crystal, space group, system, experiment, method, remark, result
SrMnSi2, I4/mmm, -, -, SCAN, -, electronic density of states near the Fermi level (within about 0.2 eV) 0.567 states/eV per atom; electron spin polarization in an energy window around EF -15.45 %; largest on-site spin moment 2.663 μB
Hf3TiO8, P-42m, same cell size and shape as Hf3ZrO8, -, B3LYP, -, calculated minimum direct band gap 5.378 eV
SnCdO2, Cm, under biaxial strain of -1.5% in the (010) plane, -, r2SCAN0, -, calculated electronic band gap 2.14 eV
GeSnO3, Amm2, -, -, DFT-PBE, -, formation energy from the elements -1.23 eV per atom
nickeline (NiAs), P6_3/mmc, under biaxial strain of -0.8% in the (0001) plane, unstrained NiAs (P63/mmc): volume 14.07 Å³/atom (diffraction), DFT-PBE, -, volume per atom 14.4 A^3/atom
PdAuSn2, P-3m1, +0.75% uniaxial strain along [0001], -, revPBE, -, electronic density of states near the Fermi level (within about 0.2 eV) 0.367 states/eV per atom; Fermi-surface average of vF 9.304 10⁵ m/s
fluorite-type LuH2, -, under biaxial strain of -3% in the (001) plane, "unstrained LuH2 (Fm-3m): highest zone-centre phonon 1200 cm⁻¹ (powder, Raman spectroscopy)", DFT-PBEsol, without LO-TO splitting, highest-frequency Γ mode without LO–TO splitting 1243 cm-1
LiAlBr4, P-4m2, -, -, PET-OMat-S+D3(BJ) (machine-learned potential), -, softest optical mode frequency at q = 0 (negative if unstable) 21.46 cm-1
Ga4TeSe2S, P3m1, -, -, PET-OMat-S+D3(BJ) (machine-learned potential), -, volume per atom 24.9 A^3/atom
CrMnO4, P2_1/m, "uniaxial strain ∥ [001]: +1.6%, transverse dimensions constant", -, DFT-PBEsol, -, nearest-neighbor distance averaged over all atoms 1.888 Å; minimum distance from O to its nearest neighbors 1.878 Å; longest O bond length in the first coordination shell 1.921 Å
Mn2CuAuIn8, P422, "uniaxial strain ∥ [110]: +2%, transverse dimensions constant", -, DFT-PBE, -, "electronic density of states near the Fermi level (within about 0.4 eV) 0.553 states/eV per atom; electron spin polarization in an energy window around EF 1.64 %; largest on-site spin moment 3.438 μB; strain energy per atom 2.120 meV/atom; uniaxial stress (+ tensile, − compressive) 1.681 GPa"
ZnFe2S4, Fd-3m, -, -, DFT-PBEsol, -, density 4.713 g/cc; nearest-neighbor distance averaged over all atoms 2.257 Å; cell length a 9.512 Å; average of the 6 shortest interatomic distances from the Fe site 2.251 Å
H2HgSnO4, Pmc2_1, under biaxial strain of +2% in the (001) plane, -, DFT-PBEsol, -, volume per atom 11.2 A^3/atom
W, Im-3m, -, "volume 15.85 Å³/atom (298 K, diffraction)", DFT (LDA), -, volume per atom 15.5 A^3/atom
Mn2P2S3Se3, Cm, under biaxial strain of -1.5% in the (001) plane, "unstrained MnPS1.5Se1.5 (alloy, layered rhombohedral, MnPSe3 type, R-3): ordered moment 4.37 μB (for Mn, 15 K, neutron magnetic PDF)", rev-vdW-DF2, -, "largest on-site spin moment 4.117 μB; strain energy per atom 3.857 meV/atom; average in-plane normal stress (+ tensile, − compressive) -1.868 GPa"
ScInN2, C2/m, under biaxial strain of -0.75% in the (001) plane, -, DFT (LDA), -, calculated minimum direct band gap 1.434 eV
ZrMoS4, P-6m2, +1.6% uniaxial strain along [0001], -, PBE+D3(BJ), -, volume per atom 19.6 A^3/atom
Cd4Hg2SSe5, P3m1, +1% uniaxial strain along [0001], -, DFT-PBE, -, volume per atom 29.7 A^3/atom
HfV, Pm-3m, -, -, DFT (r2SCAN), not the ground state, net magnetization 1.45 μB per atom
Ho3ScN4, Pm-3m, -, -, SevenNet-l3i5 (machine-learned potential), not the ground state, softest optical mode frequency at q = 0 (negative if unstable) 86.84 cm-1
SnPtSe4, -, "sheet, +2.4% uniaxial strain in its plane, at right angles to a shortest lattice vector", -, DFT (LDA), -, "strain energy per atom 4.551 meV/atom; σ2D (uniaxial, tensile positive) 1.617 N/m"
GeSi6C7, I-4m2, under biaxial strain of -3% in the (100) plane, -, DFT-PBE, -, lattice constant c 29.93 Å; density 3.784 g/cc; nearest-neighbor distance averaged over all atoms 1.861 Å; minimum distance from Ge to its nearest neighbors 1.923 Å; longest Ge bond length in the first coordination shell 1.945 Å; lattice strain Δd/d0 of the (100) planes 1.061 %
GaSc2BN4, Pmm2, -, -, DFT (LDA), doubtful: it includes the strain energy of another functional's geometry, formation energy from the elements -0.67 eV per atom
Zn7S4Se3, R3m, under biaxial strain of -1.2% in the (0001) plane, -, DFT-PBEsol, -, calculated minimum direct band gap 1.309 eV
HfCrC2, P4/mmm, -, -, DFT (r2SCAN), not the ground state, bulk modulus B 229 GPa
fcc Ti, -, -, Ti (P63/mmc): bulk modulus 105.1 GPa (isothermal), DFT (r2SCAN), -, bulk modulus B 112 GPa
Hg4Se3Te, P3m1, -, -, PBEsol+D3(BJ), -, volume per atom 29.4 A^3/atom
ZrSn3C4, P-43m, -, -, DFT-PBEsol, -, "softest optical mode frequency at q = 0 (negative if unstable) 125.3 cm-1; relative permittivity εr (electronic contribution, averaged over directions) 11.16"
Sc2Ge2Te5, P-3m1, at 6 gigapascals, -, GLLB-SC, -, electron effective mass 0.42 m_0
β-LiAl, -, at 2.5 gigapascals, LiAl (Fd-3m) at ambient pressure: melting point 993 K, DFT (r2SCAN), -, electronic density of states near the Fermi level (within about 0.2 eV) 0.119 states/eV per atom; Tm 1115 K
Ir2PtNi, P3m1, -, -, DFT (LDA), doubtful: it includes the strain energy of another functional's geometry, formation energy from the elements 0.09 eV per atom
Ga2PSb, Pmm2, -, -, WC, doubtful: it includes the strain energy of another functional's geometry, formation energy from the elements -0.20 eV per atom